According to DFT (PBEsol), rhombohedral CuAlRu$_{2}$ (R-3m, #166) has an atomic volume of 13 Å3/atom.
At the r2SCAN meta-GGA level, orthorhombic Ni$_{5}$Cr (Cmmm, #65) shows an atomic volume of 11 Å3/atom.
At the DFT (PBEsol) level, tetragonal SnRuLa (P4/nmm, #129) shows an atomic volume of 24 Å3/atom.
At the rev-vdW-DF2 level, monoclinic TlKRb$_{2}$I$_{4}$ (P2/m, #10) (+2.4% uniaxial strain along [100]) shows an atomic volume of 47 Å3/atom.
At the PET-MAD-S 1.6 (machine-learned potential) level, monoclinic InSeS (P2$_{1}$/c, #14) shows an atomic volume of 26 Å3/atom.
At the r2SCAN meta-GGA level, HfPt (Pmma) shows an atomic volume of 18 Å3/atom. Experimentally, HfPt (Pm-3m) has a volume of 16.85 Å³/atom (diffraction).
At the AM05 level, orthorhombic Pb$_{2}$Ge$_{3}$C (Imm2, #44) shows an atomic volume of 24 Å3/atom.
At the DFT (PBEsol) level, rhombohedral Ti$_{2}$Se$_{3}$ (R-3c, #167) (+0.5% biaxial strain in the (0001) plane) shows an atomic volume of 20 Å3/atom.
At the HSEsol level, tetragonal NiFe$_{2}$Mn (P4/mmm, #123) (at 2.5 GPa) shows an atomic volume of 12 Å3/atom.
At the DFT (PBEsol) level, trigonal Sc$_{3}$As$_{2}$S (P-3m1, #164) shows an atomic volume of 19 Å3/atom.
According to HSE12s+SOC, monoclinic Zn$_{2}$Ca$_{3}$P$_{4}$ (C2/m, #12) has an atomic volume of 21 Å3/atom.
According to GFN1-xTB (tight binding), rhombohedral B$_{7}$P$_{2}$N$_{3}$Sb$_{2}$ (R3m, #160) has an atomic volume of 11 Å3/atom.